First-principles data

Formula & Symmetry & Case & Method & Result & experiment \\
\hline
WZ InP & - & - & GGA-PBE & lattice parameter a 4.208 Å; lattice constant c 6.904 Å; density 4.572 g/cc; average nearest-neighbor distance 2.579 Å & InP (P63mc): a = 4.142, c = 6.801 Å (nanostructure, X-ray diffraction); InP (zincblende, F-43m): density 4.78 g/cm³ \\
Cs2SnI6 double perovskite & - & - & GGA-PBE & lattice parameter a 12.05 Å; density 4.353 g/cc; average nearest-neighbor distance 3.211 Å; d_min(I–first shell) 2.911 Å; longest center-to-vertex distance in the I coordination polyhedron 2.911 Å & a = 11.534 Å (10 K, time-of-flight neutron powder diffraction) \\
ordered Sn0.4Ge0.2Si0.4 & R3m & - & GGA-PBE & lattice parameter a 4.190 Å; lattice constant c 53.12 Å; density 4.519 g/cc; average nearest-neighbor distance 2.549 Å & - \\
ScGaAl6N8 & C2/m & +1.5% biaxial strain parallel to (100) & GGA-PBEsol & lattice parameter a 9.160 Å; b lattice parameter 4.240 Å; lattice constant c 8.353 Å; density 4.469 g/cc; average nearest-neighbor distance 2.008 Å; d_min(Ga–first shell) 2.024 Å & - \\
SnMoS4 & P-6m2 & -0.75% biaxial strain in the (0001) plane & PBE+D3(BJ) & lattice parameter a 3.342 Å; lattice constant c 11.91 Å; density 4.942 g/cc; average nearest-neighbor distance 2.493 Å; d_min(Mo–first shell) 2.447 Å; longest center-to-vertex distance in the Mo coordination polyhedron 2.447 Å & - \\
ordered W0.5Mo0.5S2 & P-6m2 & +1.5% biaxial strain parallel to (0001) & PBE+D3(BJ) & lattice parameter a 3.198 Å; lattice constant c 12.04 Å; density 6.352 g/cc; average nearest-neighbor distance 2.413 Å; d_min(W–first shell) 2.417 Å; longest center-to-vertex distance in the W coordination polyhedron 2.417 Å & - \\
Gd3FeGaS7 & P63 & - & PBE+U & lattice parameter a 9.590 Å; lattice constant c 6.238 Å & a = 9.693, c = 6.128 Å (293 K, diffraction) \\
schreibersite (Fe3P) & - & -0.5% [001] uniaxial strain & GGA-PBEsol & lattice parameter a 8.911 Å; lattice constant c 4.292 Å; density 7.737 g/cc; average nearest-neighbor distance 2.228 Å; d_min(Fe–first shell) 2.210 Å; longest center-to-vertex distance in the Fe coordination polyhedron 2.864 Å & unstrained Fe3P (I-4): density 7.21 g/cm³ (X-ray); unstrained Fe3P (tetragonal schreibersite-type, I-4): a = 9.11, c = 4.463 Å (single crystal, 300 K, X-ray diffraction) \\